DFT results

Compound & Symmetry & System & measured & Method & Cell volume per atom [Å³ per atom] \\
\hline
La2BiInO7 & P4122 & - & - & r²SCAN & 14.8 \\
BaSrSi$_3$O$_8$ & P2$_1$/c, No. 14 & - & - & r²SCAN & 15.2 \\
B$_2$S$_3$ & P-62c, No. 190 & - & B2S3 (P21/c): volume = 20.04 Å³/atom (diffraction) & optB86b-vdW & 21.2 \\
W & Pm-3n & no spin & W (Pm-3n): volume = 16.42 Å³/atom (diffraction) & r²SCAN & 16.1 \\
CuReO$_4$ & Cmcm, No. 63 & - & - & r²SCAN & 13.7 \\
Fe$_8$AuAl & P4/mmm, No. 123 & - & - & r²SCAN & 12.6 \\
Ba2Ti2Si3O12 & P213 & - & - & r²SCAN & 13.1 \\
Cs2Cu2SnSe2S2 & Ima2 & - & - & r2SCAN+rVV10 & 26.8 \\
FePtB & Cmcm & no spin & - & r²SCAN & 10.3 \\
ScNi4Si & P-6m2 & - & - & r²SCAN & 12.7 \\
Ac$_3$GaN$_4$ & Pnma, No. 62 & - & - & r2SCAN+rVV10 & 17.4 \\
W14Os3Ir15 & P1 & - & - & r²SCAN & 14.8 \\
Ta$_4$VSi$_3$ & I4/mcm, No. 140 & - & - & GGA-PBEsol & 14.9 \\
CsCl-type YAg & - & - & volume = 23.70 Å³/atom (diffraction) & r²SCAN & 23.8 \\
TaVB2 & Cmcm & - & - & r²SCAN & 10.1 \\
HgTa$_2$S$_4$ & P1, No. 1 & - & - & r2SCAN+rVV10 & 21.0 \\
SrThCu2Ge2N2 & P4mm & - & - & GGA-PBEsol & 15.9 \\
LaYS3 & Ibca & - & - & HSE & 27.9 \\
Yb$_4$ZrN$_4$ & R-3m, No. 166 & - & - & r²SCAN & 15.6 \\
Tl$_3$Ta$_3$O$_{10}$ & I4$_1$/amd, No. 141 & - & - & r²SCAN & 14.0 \\
In$_2$WO$_4$ & I4/mmm, No. 139 & - & - & r²SCAN & 16.8 \\
As$_4$O$_6$ & I-43m, No. 217 & - & As4O6 (P21/c): volume = 15.41 Å³/atom (diffraction) & r2SCAN+rVV10 & 19.1 \\
Li$_3$V$_4$O$_{12}$ & P-1, No. 2 & - & - & r2SCAN+rVV10 & 9.9 \\
NbS$_3$-I & - & - & - & HSE06+D3 & 18.0 \\